DFT results

- ordered GaTe₀.₅Se₀.₅ (P6̄m2), P6̄m2 atomic arrangement with 30% mixed pairs: PET-OMAD-S+D3(BJ) (machine-learned potential) energy relative to the P3m1 order with 40% unlike pairs -1.854 meV/atom
- bismuth tellurochloride (P6₃mc): r²SCAN+D3(BJ) formation energy -0.7 eV per atom; vs lab value: formation enthalpy = -165 kJ/mol (give or take 0.023, at 298 K, from vapour pressures)